TiNbFe4 (P-3m1) / PBEsol (remark: doubtful) / cell length a 4.667 Å / unit-cell edge length c 7.698 Å / ρ 8.329 g/cm^3 / mean nearest-neighbour distance 2.438 Å / shortest interatomic contact 2.277 Å
monoclinic MgPd4Sn2Y (C2/m) / r2SCAN / cell length a 8.045 Å / b 4.636 Å / unit-cell edge length c 8.235 Å / ρ 8.879 g/cm^3 / mean nearest-neighbour distance 2.761 Å / average distance d_avg from Sn to the 14 nearest atoms 3.059 Å
monoclinic Pt2ScY (P21/m) / r2SCAN / cell length a 5.736 Å / b 4.523 Å / unit-cell edge length c 6.573 Å
monoclinic C2LaLiN4 (P21/m) / r2SCAN / cell length a 5.428 Å / b 3.783 Å / unit-cell edge length c 10.15 Å
orthorhombic B4Ir5La2 (Fmmm), Ag_Ir (site 2 of 3), 1 in every 15 substituted / r2SCAN / cell length a 5.535 Å / b 10.24 Å / unit-cell edge length c 11.34 Å / ⟨d_NN⟩ (dopant site, 4-fold coordination) 2.304 Å / per-atom volume change ΔV/V_0 0.833 %
orthorhombic AgMo3 (Cmmm) / r2SCAN / cell length a 3.187 Å / b 4.387 Å / unit-cell edge length c 9.154 Å / ρ 10.27 g/cm^3 / mean nearest-neighbour distance 2.706 Å / shortest interatomic contact 2.704 Å
hexagonal CGe2Sn (P-6m2) / r2SCAN / cell length a 3.779 Å / unit-cell edge length c 12.55 Å
chalcopyrite CuAlS2 (I-42d), Fe substituting for Al, 1 in 8 / r2SCAN / cell length a 5.293 Å / unit-cell edge length c 10.48 Å / ⟨d_NN⟩ (dopant site, 4-fold coordination) 2.285 Å / per-atom volume change ΔV/V_0 0.184 %
monoclinic As2BRb3 (C2/c) / HSE06 / cell length a 9.874 Å / b 9.520 Å / unit-cell edge length c 9.632 Å / β (conventional cell) 110.6 ° [measured: a = 9.772, b = 9.443, c = 9.649 Å (on the paper's own axes)]
InAl4P3Sb2 (R3m), Ga substituting for In, 1 in 4 / r2SCAN / cell length a 4.113 Å / unit-cell edge length c 50.45 Å / ⟨d_NN⟩ (dopant site, 4-fold coordination) 2.470 Å / per-atom volume change ΔV/V_0 -1.187 %
tetragonal MoNbV2 (P4/mmm) / r2SCAN / cell length a 3.088 Å / unit-cell edge length c 6.281 Å
tetragonal NiV (P4/nmm), Co_Ni, 1 in every 16 substituted / r2SCAN / cell length a 2.942 Å / unit-cell edge length c 5.447 Å / ⟨d_NN⟩ (dopant site, 14-fold coordination) 2.632 Å / per-atom volume change ΔV/V_0 -0.119 %
orthorhombic ordered GeSe0.25Te0.75 (Pmc21), Sb_Ge (next to 1 Se), 12.5% Sb-doped / r2SCAN / cell length a 8.274 Å / b 4.352 Å / unit-cell edge length c 12.12 Å / mean dopant–nearest-neighbour distance 3.052 Å / per-atom volume change ΔV/V_0 0.472 %
monoclinic LaRh9Sc2 (C2/m) / PBEsol / cell length a 8.927 Å / b 5.163 Å / unit-cell edge length c 9.035 Å / ρ 9.775 g/cm^3 / mean nearest-neighbour distance 2.665 Å / β (conventional cell) 109.6 °
monoclinic Ag2HgS3SnTe (Cm) / HSE06 / cell length a 8.500 Å / b 8.254 Å / unit-cell edge length c 7.421 Å / ρ 5.854 g/cm^3 / mean nearest-neighbour distance 2.521 Å / β (conventional cell) 124.2 °
orthorhombic lanthanum tantalate (Cmc21), Rh_Ta, 12.5% Rh-doped / HSE06 / cell length a 3.929 Å / b 14.77 Å / unit-cell edge length c 5.626 Å / ⟨d_NN⟩ (dopant site, 6-fold coordination) 1.942 Å / per-atom volume change ΔV/V_0 -0.679 %
monoclinic copper germanium telluride (Cc), Bi_Ge, 1 in every 6 substituted / r2SCAN / cell length a 7.354 Å / b 12.71 Å / unit-cell edge length c 7.456 Å / ⟨d_NN⟩ (dopant site, 4-fold coordination) 2.983 Å / per-atom volume change ΔV/V_0 1.987 %
cubic AlIrW6 (Pm-3), Hg_Al, 1 in every 4 substituted / r2SCAN / cell length a 5.006 Å / ⟨d_NN⟩ (dopant site, 12-fold coordination) 2.878 Å / per-atom volume change ΔV/V_0 0.986 %
monoclinic Hf2NbSi8Ti (Pm), Zr_Hf (site 1 of 2), 1 in every 4 substituted / r2SCAN / cell length a 7.199 Å / b 3.619 Å / unit-cell edge length c 7.331 Å / ⟨d_NN⟩ (dopant site, 10-fold coordination) 2.789 Å / per-atom volume change ΔV/V_0 0.428 %
monoclinic ordered Cd0.5Zn0.5S (Cm), Bi_Cd (site 1 of 2), 1 in every 8 substituted / r2SCAN / cell length a 13.26 Å / b 3.925 Å / unit-cell edge length c 7.054 Å / ⟨d_NN⟩ (dopant site, 4-fold coordination) 2.797 Å / per-atom volume change ΔV/V_0 1.647 %
tetragonal CCaGe2Mo2 (P4/mmm), N_C, 1 in every 4 substituted / r2SCAN / cell length a 4.180 Å / unit-cell edge length c 5.673 Å / ⟨d_NN⟩ (dopant site, 4-fold coordination) 2.087 Å / per-atom volume change ΔV/V_0 -0.447 %
monoclinic Al3AsGaP3 (Cm), Si_Ga, 1 in every 4 substituted / r2SCAN / cell length a 12.94 Å / b 3.892 Å / unit-cell edge length c 6.739 Å / ⟨d_NN⟩ (dopant site, 4-fold coordination) 2.309 Å / per-atom volume change ΔV/V_0 -0.871 %
8H-zinc(II) sulfide (P63mc), substitutional vanadium impurity at the Zn site (site 2 of 4), 1 in every 24 substituted / r2SCAN / cell length a 3.817 Å / unit-cell edge length c 24.91 Å / per-atom volume change ΔV/V_0 0.402 %
monoclinic BaO8V3 (P21/m) / r2SCAN / cell length a 7.423 Å / b 5.530 Å / unit-cell edge length c 8.233 Å [measured: a = 7.432, b = 5.549, c = 8.2 Å (monoclinic, powder XRD, on the paper's own axes)]
cubic NTi3Zn3 (Fd-3m), P_N, 1 in every 4 substituted / r2SCAN / cell length a 11.57 Å / ⟨d_NN⟩ (dopant site, 6-fold coordination) 2.345 Å / per-atom volume change ΔV/V_0 4.456 %
tetragonal In9Mg2Sn (P4/mmm) / r2SCAN / cell length a 4.537 Å / unit-cell edge length c 14.61 Å
InLiO6Si2 clinopyroxene / r2SCAN / cell length a 9.815 Å / b 9.114 Å / unit-cell edge length c 5.396 Å / ρ 4.026 g/cm^3 / mean nearest-neighbour distance 1.705 Å / β (conventional cell) 110.6 ° [measured: a = 9.807, b = 9.055, c = 5.383 Å (powder, 295 K, X-ray diffraction, on the paper's own axes)]
orthorhombic Ag5Al (Pmmn), Si_Al, 1 in every 4 substituted / r2SCAN (remark: doubtful: the k-mesh, or the interpolation on it, may be too coarse) / cell length a 3.980 Å / b 8.801 Å / unit-cell edge length c 5.781 Å
orthorhombic BaCuGa2 (Cmcm) / PBEsol / cell length a 4.105 Å / b 12.10 Å / unit-cell edge length c 7.094 Å / ρ 6.412 g/cm^3 / mean nearest-neighbour distance 2.683 Å / shortest interatomic contact 2.472 Å
Cr2NiB2 (Immm) / r2SCAN / cell length a 3.028 Å / b 4.349 Å / unit-cell edge length c 6.583 Å
tetragonal GdRbTe4 (P4/nbm) / PBEsol / cell length a 6.753 Å / unit-cell edge length c 9.096 Å [measured: a = 6.859, c = 9.001 Å (diffraction)]
tetragonal CoFeSb2Ti2 (P-4m2), W_Ti, 1 in every 8 substituted / PBEsol / cell length a 4.123 Å / unit-cell edge length c 5.826 Å / ⟨d_NN⟩ (dopant site, 4-fold coordination) 2.457 Å / per-atom volume change ΔV/V_0 -0.738 %